Simulation summary

Formula, Space group, System, Theory, Result, observed
KMg₂MoF₈, "C2/m, monoclinic", -, r²SCAN+U, magnetisation 0.20 T, -
CsLa₂Ag₃S₅, "Cmcm, orthorhombic", -, hybrid DFT (HSE06), computed least direct gap 2.70 eV; computed band gap with spin-orbit coupling 2.69 eV, -
In₄BiTe₂, "I4₁/amd, tetragonal", -, r²SCAN+rVV10, unscreened plasma energy of free electrons 3.48 eV; lowest plasmon 13.11 eV; sunlight absorbed by an opaque piece 41 %; daylight through a 10 nm film 21 %; width of hyperbolic range 0.00 eV; mean interband ε2 from 800 to 2500 nm 32, -
Ta₅Ga₃, "I4/mcm, tetragonal", -, DFT (r2SCAN), formation energy -0.33 eV/atom, "formation enthalpy = -226.4 kJ/mol (powder, direct synthesis calorimetry at 1373 K)"
Zr₂Co, "C2/m, monoclinic", -, DFT (r2SCAN), nearest neighbours (Zr–Co) 2.50 Å, -
Na₃MnPu₂Se₆, "C2/m, monoclinic", -, r²SCAN+rVV10, mean Bader basin volume (Na) 9.5 Å³; mean Bader basin volume (Mn) 13.1 Å³; mean Bader basin volume (Pu) 20.4 Å³; mean Bader basin volume (Se) 35.6 Å³, -
Sr₂Ga₂Sn₃, "Cmcm, orthorhombic", -, DFT (r2SCAN), states at Fermi level with spin-orbit coupling 0.43 per eV per atom, -
TlOsH₂Br₈, "C2/m, monoclinic", osmium-189 Mössbauer spectra, r²SCAN+rVV10, isomer shift against a source of ¹⁸⁹Ir (Os) 0.44 mm/s, -
Ba₂PbIrO₆, "C2/m, monoclinic", -, r²SCAN shifted to the HSE06 gap, refractive index at 589 nm (perpendicular to the bc plane) 1.77; refractive index at 589 nm (along b) 2.20; refractive index at 589 nm (along c) 2.43, -
Sr2BiIn3O8, R3m, -, DFT (r2SCAN), mean Bader charge (Sr) 1.59 e; mean Bader charge (Bi) 1.77 e; mean Bader charge (In) 1.92 e; mean Bader charge (O) -1.34 e, -
Zn2VO4, P4122, -, r²SCAN+U, electron density of states mass 14 m_e; effective density of conduction states at 300 K 1.4e+21 per cm³; distance to the next conduction band of its spin 0.03 eV; hole mass 8.1 m_e; hole density of states mass 7.5 m_e; effective density of valence states at 300 K 5.1e+20 per cm³, -
In₂AlCrTe₆, "C2/c, monoclinic", -, r²SCAN+rVV10, mean electron effective mass 1.60 m_e, -